{"compound": "Li6 Np1 O6 Rb1", "space_group": "#166", "method": "DFT-r2SCAN", "V/N [Å^3/atom]": 11.1}
{"compound": "LiMnF5", "space_group": "Pmmn", "method": "r²SCAN+U", "V/N [Å^3/atom]": 12.2}
{"compound": "C4H2N4S4", "space_group": "#15", "method": "r²SCAN+rVV10", "V/N [Å^3/atom]": 14.1, "measured": "volume = 15.05 Å³/atom (291 K, diffraction)"}
{"compound": "Au1 Ga4 Zn1", "space_group": "#16", "method": "DFT-r2SCAN", "V/N [Å^3/atom]": 17.4}